Compound	Symmetry	System	Method	Remark	Result	experimental value
hexagonal Mg6NiGa2	P-62m, hexagonal	-	WC	doubtful	density of states within about 0.2 eV of the Fermi level 0.365 states/eV per atom	-
tetragonal Co2ZrSi2	I4/mmm, tetragonal	-	TPSS	-	density of states within about 0.2 eV of the Fermi level 0.497 states/eV per atom	-
tetragonal ZrNi2In5	I4/mmm, tetragonal	-	PBEsol	-	density of states within about 0.2 eV of the Fermi level 0.369 states/eV per atom	-
monoclinic Ca2Au2Ga3Al	Cm, monoclinic	-	optB86b-vdW	-	density of states within about 0.2 eV of the Fermi level 0.309 states/eV per atom	-
orthorhombic Ag7Al	Pmmm, orthorhombic	-	r²SCAN	-	density of states within about 0.2 eV of the Fermi level 0.257 states/eV per atom; shear modulus (Hill average) 29.05 GPa; Young's modulus (Hill average) 79.89 GPa; Poisson's ratio (Hill average) 0.375; longitudinal speed of sound in a polycrystal 3.905 km/s; transverse speed of sound in a polycrystal 1.745 km/s	-
hexagonal V3Al	P63/mmc, hexagonal	-	vdW-DF-cx	-	density of states within about 0.2 eV of the Fermi level 1.549 states/eV per atom	-
orthorhombic La2Sc2HfZrPt4	C222, orthorhombic	-	r²SCAN	-	density of states within about 0.2 eV of the Fermi level 0.771 states/eV per atom	-
monoclinic TaMo2S4	C2/m, monoclinic	-	LDA	-	density of states within about 0.2 eV of the Fermi level 0.393 states/eV per atom	-
rhombohedral Ti3MoC3N	R3m, rhombohedral	(10-10) in-plane biaxial strain of -1.5%	HSE06	-	density of states within about 0.2 eV of the Fermi level 0.282 states/eV per atom	-
tetragonal Rh8CuNi	P4/mmm, tetragonal	under an applied pressure of 16 GPa	r²SCAN	-	density of states within about 0.2 eV of the Fermi level 1.210 states/eV per atom	-
NbRuCoAl	Pmmm	-	HSE06	-	density of states within about 0.2 eV of the Fermi level 0.326 states/eV per atom; spin polarisation near the Fermi level 70.95 %; shear modulus (Hill average) 106.5 GPa; Young's modulus (Hill average) 270.8 GPa; largest spin moment on one atom 1.635 μB; Poisson's ratio (Hill average) 0.272	-
rhombohedral Ir2Pt3	R-3m, rhombohedral	-	vdW-DF	-	density of states within about 0.2 eV of the Fermi level 1.304 states/eV per atom	-
hexagonal Fe9Pt	P-6m2, hexagonal	in the Ru9Pt lattice	LDA	-	density of states within about 0.2 eV of the Fermi level 1.473 states/eV per atom; spin polarisation near the Fermi level -73.97 %; largest spin moment on one atom 2.675 μB	-
trigonal Ta2VSiC4	P3m1, trigonal	-	TM	-	density of states within about 0.2 eV of the Fermi level 0.330 states/eV per atom	-
tetragonal Cr8Co	I4/mmm, tetragonal	(001) in-plane biaxial strain of +1.5%	r²SCAN	doubtful	density of states within about 0.2 eV of the Fermi level 0.776 states/eV per atom; spin polarisation near the Fermi level 15.09 %; largest spin moment on one atom 1.701 μB; energy relative to the unstrained cell 6.714 meV/atom; mean in-plane stress, positive in tension 6.289 GPa	-
tetragonal MnGe2	I4/mcm, tetragonal	-	MS-PBEl	-	density of states within about 0.2 eV of the Fermi level 0.452 states/eV per atom; spin polarisation near the Fermi level -23.20 %; largest spin moment on one atom 2.010 μB	-
monoclinic Fe4Co	C2/m, monoclinic	-	mBEEF	-	density of states within about 0.2 eV of the Fermi level 0.435 states/eV per atom; spin polarisation near the Fermi level -35.22 %; largest spin moment on one atom 2.607 μB	-
monoclinic TaSn2Se6	C2/m, monoclinic	-	r2SCAN+D3(BJ)	-	density of states within about 0.2 eV of the Fermi level 0.194 states/eV per atom	-
monoclinic RhNi2Pt2	C2/m, monoclinic	-	PBEsol+SOC	-	density of states within about 0.2 eV of the Fermi level 1.656 states/eV per atom; largest spin moment on one atom 0.576 μB; largest orbital moment on one atom, in size 0.037 μB	-
IrPt2Cu3	Pmmm	on the lattice of CoPt2Cu3	HSE12s	-	density of states within about 0.2 eV of the Fermi level 0.435 states/eV per atom	-
cubic TiRu4In	F-43m, cubic	-	r²SCAN	-	density of states within about 0.2 eV of the Fermi level 1.056 states/eV per atom; shear modulus (Hill average) 54.56 GPa; Young's modulus (Hill average) 151.5 GPa; elastic constant C11 280.4 GPa; elastic constant C12 199.4 GPa; elastic constant C44 66.59 GPa	-
cubic perovskite BaBiO3	-	-	HSE06	-	density of states within about 0.2 eV of the Fermi level 0.133 states/eV per atom; shear modulus (Hill average) 65.32 GPa; Young's modulus (Hill average) 166.6 GPa; elastic constant C11 237.7 GPa; elastic constant C12 66.64 GPa; elastic constant C44 54.48 GPa	-
tetragonal Hf2VSi2	P4/mbm, tetragonal	-	SCAN	-	density of states within about 0.2 eV of the Fermi level 0.462 states/eV per atom	-
orthorhombic IrCo5Ag2	Amm2, orthorhombic	+1% strain applied along the [001] axis	r²SCAN	-	density of states within about 0.2 eV of the Fermi level 0.696 states/eV per atom; spin polarisation near the Fermi level -64.39 %; largest spin moment on one atom 2.112 μB; energy relative to the unstrained cell 0.573 meV/atom; uniaxial stress, positive in tension 1.432 GPa	-
rhombohedral Bi	R-3m	+1% biaxial strain in the (10-10) plane	WC	-	density of states within about 0.2 eV of the Fermi level 0.128 states/eV per atom; energy relative to the unstrained cell 1.248 meV/atom; mean in-plane stress, positive in tension 0.555 GPa	-
EuSe2	P4/nmm	on the lattice of LaSe2	r²SCAN	-	density of states within about 0.2 eV of the Fermi level 1.293 states/eV per atom; spin polarisation near the Fermi level 84.23 %; largest spin moment on one atom 6.281 μB	-
fct CoPt	-	+1% strain along [001], no Poisson relaxation	PBEsol+SOC	-	density of states within about 0.2 eV of the Fermi level 1.131 states/eV per atom; largest spin moment on one atom 1.788 μB; largest orbital moment on one atom, in size 0.093 μB	CoPt (P4/mmm): ordered moment 1.7 μB (for Co, on a powder)
orthorhombic BaCuZn2	Cmcm, orthorhombic	+0.75% strain applied along the [100] axis	PBEsol	-	density of states within about 0.2 eV of the Fermi level 0.507 states/eV per atom; energy relative to the unstrained cell 0.265 meV/atom; uniaxial stress, positive in tension 0.411 GPa	-
Co3Pt2	P-3m1	-	BEEF-vdW	-	density of states within about 0.2 eV of the Fermi level 0.934 states/eV per atom; spin polarisation near the Fermi level -41.34 %; largest spin moment on one atom 1.832 μB	-
trigonal V4Mo3Os2	P-3m1, trigonal	under an applied pressure of 8 GPa	PBEsol	-	density of states within about 0.2 eV of the Fermi level 0.618 states/eV per atom	-
Fe2CoPd	P-6m2	-	r²SCAN	-	density of states within about 0.2 eV of the Fermi level 0.931 states/eV per atom; mean Fermi velocity 2.868 10⁵ m/s; spin polarisation near the Fermi level -71.36 %; largest spin moment on one atom 2.996 μB	-
monoclinic Hf3SSe3Te2	Cm, monoclinic	(100) in-plane biaxial strain of -1.6%	LDA	-	density of states within about 0.2 eV of the Fermi level 0.135 states/eV per atom	-